rhombohedral WS2; GFN1-xTB (tight binding); volume 16.9 Å3/atom; vs lab value: volume = 17.74 Å³/atom (diffraction)
Cd2Hg2S2TeSe (Pm), 1 + 1 superlattice; Stillinger-Weber (force field); volume 27.7 Å3/atom
ScTaRuFe (P4mm); SevenNet-l3i5 (machine-learned potential); volume 15.5 Å3/atom
S1 Se1 Te2 Zn4 (P3m1), 2/2 superlattice; DFT (PBE); directionally averaged hole effective mass (harmonic mean) 0.224 m_0
Pd2SiGe (Pmc21), 1 + 1 superlattice; PET-OMAD-S (machine-learned potential); Voigt–Reuss–Hill shear modulus 52.87 GPa; E_Hill 141.6 GPa; largest normal-mode wavenumber at the simulation cell's Brillouin-zone center 344.9 cm-1; ν_VRH 0.339; isotropic aggregate V_P 5.029 km/s; transverse sound velocity v_t of the polycrystalline aggregate 2.482 km/s
Ba1 Hf1 O6 Pb1 Sn1 (P4mm), 1/1 superlattice; DFT (PBEsol) (remark: doubtful); directionally averaged hole effective mass (harmonic mean) 1.708 m_0
NbCr2RuN2 (P4mm); DFT (PBEsol); magnetic moment per atom 0.08 μ_B/atom
In3NAs2 (Imm2); DFT (PBEsol); volume 23.2 Å3/atom
SnC (P63mc); DFT (PBE); a 3.594 Å; c lattice constant 11.75 Å; mass density 6.604 g/cm³; nearest-neighbor distance averaged over all atoms 2.201 Å; average distance from Sn to its 4 nearest neighbors 2.202 Å
α-CsPbBr3; PBEsol+D3; E_f -1.76 eV atom⁻¹
As2 Ba1 Pt2 Sr1 (P-3m1), 3/3 superlattice; DFT (PBE) (remark: doubtful: it includes the strain energy of another functional's geometry); E_f -0.93 eV atom⁻¹
FeCoPt4Ni2 (Pmmm), 2 + 2 superlattice; DFT (PBEsol); near-Fermi-level density of states (DOS, window half-width ≈ 0.4 eV) 1.168 states/eV per atom; spin polarization ratio near the Fermi energy -33.78 %; maximum site-projected spin moment 2.976 μ_B
Al1 Ga1 S3 (Cc); DFT (PBE); E_f -0.86 eV atom⁻¹
B1 In1 N2 (P3m1); DFT-LDA; calculated bandgap 0.82 eV
CoPd (P-6m2), 3 + 3 superlattice; DFT (PBEsol); orientation-averaged ρλ product 7.333 10⁻¹⁶ Ω m²; in-plane ρ_0 × λ (⊥ c) 5.909 10⁻¹⁶ Ω m²; product of resistivity and electron mean free path along the c direction 14.16 10⁻¹⁶ Ω m²
Na2 O3 Si1 (Cmc21); MACE-MPA-0 (machine-learned potential); volume 13.4 Å3/atom; vs lab value: volume = 12.58 Å³/atom (diffraction)